Simulation summary

ordered Hf0.25Ti0.75N (Pm-3m)
functional: SevenNet-l3i5 (machine-learned potential)
elastic Debye temperature: 643.1 K

In2Ga4Se3Te2S, two-dimensional (2D) nanosheet
functional: PET-OMat-S (machine-learned potential)
remark: doubtful: the cell and its end members may not have kept one structure
energy of mixing from In6Se3Te2S and Ga6Se3Te2S as such sheets: 6.882 meV/atom

chromium phosphorus tetrasulfide (CrPS4) (C2/m), two-dimensional (2D) nanosheet, 1 layer
functional: LDA
ionization energy: 5.6 eV

Pb2SnS3 (P21/m)
functional: LDA
remark: doubtful: it includes the strain energy of another functional's geometry
formation energy: -0.5 eV per atom

LiNbO3-type lithium metatantalate
functional: HSE06@PBE
theoretical band gap: 5.6 eV
observed: band gap 4.8 eV (powder, UV-vis diffuse reflectance)

hafnium titanium nitride (HfTiN) (Cmmm), (1 0 0) face, 3.5 Å film
functional: PET-MAD-S 1.6 (machine-learned potential)
surface energy: 2.3 J/m²

ordered Sn0.5Ge0.5 (R-3m), P atom occupying a Ge lattice site, 12.5% P
functional: PBEsol
lattice constant a: 4.323 Å
lattice constant c: 21.21 Å
mean distance from the doped site to its 4 nearest neighbours: 2.599 Å
change in volume per atom: 0.115 %

tin(IV) oxide (SnO2) (I4/m), (1 0 0) face, 16.0 Å film
functional: PBEsol
surface energy: 0.9 J/m²

carborundum (SiC) (P63/mmc)
functional: non-SCC DFTB (tight binding)
volume: 12 Å³ per atom
observed: SiC (R3m): volume 10.33 Å³/atom (diffraction)

ordered Hf0.75Ti0.25Te2 (P2/m)
functional: r2SCAN+rVV10
theoretical band gap: 0.0 eV

ordered ZnS0.5Se0.5 (P-4m2), Bi atom occupying a Se lattice site, under -0.8% of biaxial strain in the (001) plane, 1 in 8
functional: PBE+D3
remark: doubtful: the moment doesn't fit the electron count, so bands are partly filled on this k-mesh
net spin moment of the cell: 0.556 μB
largest spin moment on one atom: 0.103 μB

TiNb3C2N2 (P-6m2)
functional: PBE
volume: 11 Å³ per atom

MoCrS2Se2 (P3m1), neutral Se-on-S antisite defect (next to 3 Cr), 24-atom cell, from the pure elements
functional: rev-vdW-DF2
formation energy: 0.4 eV

(11-20)-oriented CuPt-type In0.5Al0.5P surface, 8.0 Å film
functional: HSEsol
electron affinity: 3.9 eV

quartz (silicon(IV) oxide) (P3221), (0001) face, 5.5 Å film
functional: r2SCAN
electron affinity: 4.6 eV
observed: SiO2 (amorphous): electron affinity 0.9 eV (298 K)

(1 0 0)-oriented β-gallium sesquioxide surface, 11.9 Å film
functional: PBEsol
ionization energy: 7.1 eV